Simulation summary

| formula | space group | case | method | remark | highest zone-center phonon frequency [cm-1] | experimental value |
|---|---|---|---|---|---|---|
| Co3Mn | Pm-3m | - | PBEsol | without LO-TO splitting | 286 | - |
| TiSiC2 | P63mc | - | PET-OMat-S (machine-learned potential) | without LO-TO splitting | 780 | - |
| ordered InSe0.75S0.25 | P3m1 | - | PBE+D3(BJ) | without LO-TO splitting | 259 | - |
| α-GeTe | R3m | 3 GPa | PBEsol | without LO-TO splitting | 109 | GeTe (rhombohedral ferroelectric, R3m) at ambient pressure: highest zone-centre phonon 127 cm⁻¹ (Raman scattering) |
| hexagonal CdS | - | +6.75% [0001]/[1-100] shear strain | PBEsol | without LO-TO splitting | 294 | CdS (F-43m): highest zone-centre phonon 246 cm⁻¹ (film, 4.1 nm, 100 K, in situ resonant Raman) |
| WGe2 | I4/mmm | 4.5 GPa | PBE | without LO-TO splitting | 270 | - |
| InGaSeTe | P-3m1 | - | MACE-MPA-0+D3(BJ) (machine-learned potential) | without LO-TO splitting | 251 | - |
| ordered CdS0.5Se0.5 | P4/mmm | +1.6% strain along [001], no Poisson relaxation | MACE-MPA-0 (machine-learned potential) | without LO-TO splitting | 171 | - |
| SiC | R-3m | -0.8% uniaxial strain along [11-20] | AM05 | without LO-TO splitting | 944 | unstrained SiC (3-layer polytype, F-43m): highest zone-centre phonon 795 cm⁻¹ (Raman) |
| polar orthorhombic ZrO2 | - | - | PET-OMAD-S (machine-learned potential) | without LO-TO splitting | 699 | ZrO2 (monoclinic, P21/c): highest zone-centre phonon 757 cm⁻¹ (highest Raman-active mode, Raman spectroscopy) |
| CaPt | P2_13 | - | PBEsol | without LO-TO splitting | 228 | - |
| ordered In0.5Ga0.5S | - | free-standing 2D crystal | PBEsol | without LO-TO splitting | 326 | - |
| Al4PAs2Sb | Pm | (010) in-plane biaxial strain of -1.5% | GFN1-xTB (tight binding) | without LO-TO splitting | 438 | - |
| NaZn2Ge2 | I4/mmm | +2% uniaxial strain along [001] | MACE-MPA-0 (machine-learned potential) | without LO-TO splitting | 218 | - |
| IrPtCuAl3 | Pmmm | - | PET-OMAD-S (machine-learned potential) | without LO-TO splitting | 391 | - |
| MoSSe | P-3m1 | - | rev-vdW-DF2 | without LO-TO splitting | 383 | MoSSe (Janus 2H-type monolayer, P3m1): highest zone-centre phonon 444 cm⁻¹ (monolayer, 10 K, Raman) |
| ordered CdSe0.5Te0.5 | P3m1 | (0001) in-plane biaxial strain of -1.5% | PBEsol | without LO-TO splitting | 179 | - |
| ordered In0.4Ga0.6N | R3m | - | GFN1-xTB (tight binding) | without LO-TO splitting | 503 | - |
| cubic perovskite KNbO3 | - | (110) in-plane biaxial strain of -1.5% | SevenNet-0+D3(BJ) (machine-learned potential) | without LO-TO splitting | 514 | unstrained KNbO3 (cubic, Pm-3m): highest zone-centre phonon 826 cm⁻¹ (710 K, LO3 mode, IR reflectance) |
| NiAl2 | P-3m1 | (0001) in-plane biaxial strain of +1.5% | SevenNet-0 (machine-learned potential) | without LO-TO splitting | 405 | - |
| Al3C2Si | P6_3/mmc | - | SevenNet-l3i5 (machine-learned potential) | doubtful: it relaxed to a cell whose proportions differ from the given one's by over 8%; without LO-TO splitting | 683 | - |
| cubic CeO2 | - | (111) in-plane biaxial strain of -1% | PBEsol | without LO-TO splitting | 441 | unstrained CeO2 (cubic fluorite, Fm-3m): highest zone-centre phonon 464 cm⁻¹ (ceramic, 300 K, Raman scattering) |
| Ga5ScN6 | Cm | - | GFN1-xTB (tight binding) | without LO-TO splitting | 571 | - |
| Ca3AsSb | Pm-3m | - | vdW-DF-C09 | without LO-TO splitting | 319 | - |